First-principles data

Compound & Symmetry & Case & Method & Result & experiment \\
\hline
NaInO2 & R-3m & - & vdW-DF-cx & a 3.250 Å; cell length c 16.452 Å & a = 3.235, c = 16.35 Å (CsCl2I type) \\
calcite CaCO3 & R-3c & - & vdW-DF3-opt2 & heat of formation -2.43 eV atom⁻¹ & formation enthalpy = -1207 kJ/mol (marble (calcite), 298 K) \\
C15 Ir2Y & - & - & PBE0 & a 7.517 Å & a = 7.526 Å (MgCu2 type (C15)) \\
Pb7O7BBr3 & C2/c & r²SCAN-relaxed geometry & G0W0 from HSE06 & theoretical smallest direct band-gap energy E_g,dir 3.61 eV & - \\
Co4Nb2O9 & P-3c1 & - & r2SCAN+U & Co spin magnetic moment m_s 2.59 μB & ordered moment = 3 μB (for Co, 4.2 K) \\
TlCr5Se8 & C2/m & - & rVV10 & heat of formation -0.48 eV atom⁻¹ & - \\
chromium gallium carbide & P63/mmc & - & HSE06+D3 & K_0 125 GPa & bulk modulus = 188 GPa (powder, synchrotron XRD in a diamond anvil cell to 50 GPa) \\
V2C & Pbcn & - & GGA-PBEsol & heat of formation -0.54 eV atom⁻¹ & V2C (phase not stated): formation enthalpy = -147.5 kJ/mol (298 K) \\
ZnSO4·7H2O & P212121 & - & r2SCAN+D4 & aggregate shear modulus 11.4 GPa; isotropic modulus of elasticity E 30.2 GPa; isotropic Poisson's ratio 0.326; C11 40.9 GPa; C12 24.3 GPa; C13 23.7 GPa & - \\
ottemannite tin sesquisulfide & - & - & revPBE+D3 & a 8.589 Å; lattice parameter b 3.774 Å; cell length c 13.704 Å & a = 8.878, b = 3.751, c = 14.02 Å (diffraction, on the paper's own axes) \\
Fe2VSn & Fm-3m & - & vdW-DF-cx & a 5.939 Å & a = 5.959 Å (diffraction) \\
magnesite (magnesium carbonate) & R-3c & - & revPBE+D3 & K_0 103 GPa & bulk modulus = 117 GPa \\